## PdSn3 in Cmce, +0.5% biaxial strain in the (001) plane
PBEsol results
density of states within about 0.4 eV of the Fermi level: 0.370 states/eV per atom
energy relative to the unstrained cell: 0.349 meV/atom
mean in-plane stress, positive in tension: 0.666 GPa

## orthorhombic ordered Ru2Si0.5Ge0.5 in No. 31
PBEsol results
density of states within about 0.4 eV of the Fermi level: 0.827 states/eV per atom

## L10 PtFe in No. 123
LAK results
remark: not the ground state
density of states within about 0.4 eV of the Fermi level: 0.742 states/eV per atom
largest spin moment on one atom: 3.473 μB
expt.: ordered moment = 2.8 μB (for Fe, by neutron diffraction, on a bulk sample)

## hexagonal Ga2AlN2Sb in No. 186
rev-vdW-DF2 results
remark: doubtful
density of states within about 0.4 eV of the Fermi level: 0.204 states/eV per atom

## triclinic C10H12Cl2AgN4O2 in No. 2
r2SCAN results
remark: doubtful: a missing or small moment may come from starting with too little spin, or none
density of states within about 0.4 eV of the Fermi level: 0.088 states/eV per atom

## orthorhombic Ni3Pd3AgBi in No. 38, no spin
HSE06 results
density of states within about 0.4 eV of the Fermi level: 0.678 states/eV per atom

## fcc cobalt, spins parallel
TM results
density of states within about 0.4 eV of the Fermi level: 0.989 states/eV per atom
spin polarisation near the Fermi level: -72.76 %
largest spin moment on one atom: 1.728 μB
expt.: Co (cubic close-packed (fcc), nanocrystalline, Fm-3m): ordered moment = 1.8 μB (film, 21.6 nm, for Co, 300 K, SQUID magnetometry)

## monoclinic SnPt3Te8 in No. 10, -3% biaxial strain in the (010) plane
TASK results
density of states within about 0.4 eV of the Fermi level: 0.288 states/eV per atom

## monoclinic BaTa3O8 in No. 12, on the lattice of BaV3O8
HSE06 results
density of states within about 0.4 eV of the Fermi level: 0.176 states/eV per atom

## rhombohedral Zn2V3MnO8 in No. 166, -1.5% biaxial strain in the (0001) plane
r2SCAN results
density of states within about 0.4 eV of the Fermi level: 0.408 states/eV per atom
spin polarisation near the Fermi level: 99.30 %
largest spin moment on one atom: 3.813 μB

## monoclinic ordered Sr0.5Ca0.5Se2 in No. 12
BEEF-vdW results
density of states within about 0.4 eV of the Fermi level: 0.356 states/eV per atom

## Mo10B4AsP in I422, +2% uniaxial strain along [100], other dimensions held
PBEsol results
density of states within about 0.4 eV of the Fermi level: 0.684 states/eV per atom
energy relative to the unstrained cell: 7.098 meV/atom
uniaxial stress, positive in tension: 8.753 GPa

## Ta2MnCuPt12 in I4/mmm, +1% biaxial strain in the (001) plane
PBEsol results
density of states within about 0.4 eV of the Fermi level: 0.622 states/eV per atom
spin polarisation near the Fermi level: 10.77 %
largest spin moment on one atom: 3.872 μB
energy relative to the unstrained cell: 2.837 meV/atom
mean in-plane stress, positive in tension: 2.978 GPa

## MnPd5As in P4/mmm, -2% biaxial strain in the (001) plane
v2-sregTM results
remark: not the ground state
density of states within about 0.4 eV of the Fermi level: 0.398 states/eV per atom
largest spin moment on one atom: 4.025 μB

## orthorhombic W3VSi8 in No. 65
r2SCAN results
density of states within about 0.4 eV of the Fermi level: 0.229 states/eV per atom

## trigonal NbWCo10 in No. 149
r2SCAN results
density of states within about 0.4 eV of the Fermi level: 1.015 states/eV per atom
spin polarisation near the Fermi level: -57.38 %
largest spin moment on one atom: 1.638 μB

## monoclinic Mg4Pd6SnPb in No. 12
HSE06 results
density of states within about 0.4 eV of the Fermi level: 0.294 states/eV per atom

## monoclinic NiVO4 in No. 13, on the lattice of FeVO4
BLYP results
density of states within about 0.4 eV of the Fermi level: 0.479 states/eV per atom
spin polarisation near the Fermi level: 39.79 %
largest spin moment on one atom: 0.818 μB

## tetragonal Ni3Pt5Si4 in No. 121, I-42m order with 58% unlike pairs
r2SCAN results
density of states within about 0.4 eV of the Fermi level: 0.410 states/eV per atom
energy relative to the I-42m order with 75% unlike pairs: 25.70 meV/atom

## Sr3Ca3Zn2 in Pmm2
BEEF-vdW results
density of states within about 0.4 eV of the Fermi level: 0.998 states/eV per atom

## cubic Co2AgS4 in No. 227, at 2.5 GPa
MS1 results
density of states within about 0.4 eV of the Fermi level: 0.406 states/eV per atom

## tetragonal Sc3HfAg4 in No. 123
AM05 results
density of states within about 0.4 eV of the Fermi level: 1.100 states/eV per atom

## rhombohedral Mn2Co3GaS8 in No. 166
LDA results
remark: not the ground state
density of states within about 0.4 eV of the Fermi level: 0.465 states/eV per atom
spin polarisation near the Fermi level: -4.75 %
largest spin moment on one atom: 4.076 μB

## orthorhombic FeAl (iron monoaluminide) in No. 62
PBEsol+SOC results
density of states within about 0.4 eV of the Fermi level: 0.782 states/eV per atom
largest spin moment on one atom: 1.886 μB
largest orbital moment on one atom, in size: 0.056 μB
expt.: FeAl (Pm-3m): ordered moment = 0 μB (for Fe)

## VCd12 in Im-3
r2SCAN results
density of states within about 0.4 eV of the Fermi level: 0.427 states/eV per atom
spin polarisation near the Fermi level: 12.37 %
largest spin moment on one atom: 2.576 μB

## monoclinic LuWO4 in No. 15
r2SCAN results
density of states within about 0.4 eV of the Fermi level: 0.444 states/eV per atom

## trigonal Ba3FeSn2O9 in No. 164, at 2.5 GPa
AM05 results
density of states within about 0.4 eV of the Fermi level: 0.160 states/eV per atom
spin polarisation near the Fermi level: 12.08 %
largest spin moment on one atom: 3.157 μB

## monoclinic HfVPd10 in No. 12
r2SCAN results
density of states within about 0.4 eV of the Fermi level: 0.796 states/eV per atom

## hexagonal Zr12AlSi5C6 in No. 189
r2SCAN results
density of states within about 0.4 eV of the Fermi level: 0.340 states/eV per atom

## tetragonal Hf3Sc3Ru4Ir2 in No. 123
r²SCAN-L results
density of states within about 0.4 eV of the Fermi level: 0.288 states/eV per atom

## CuAsN2 in P1
PBEsol results
density of states within about 0.4 eV of the Fermi level: 0.447 states/eV per atom
energy relative to the I-42d order: 167.8 meV/atom

## orthorhombic ordered W0.5Mo0.5ReTe4 in No. 44
r²SCAN+rVV10 results
remark: doubtful: the average over energy may be far from the value at the Fermi level itself, and can even change the other way
density of states within about 0.4 eV of the Fermi level: 0.525 states/eV per atom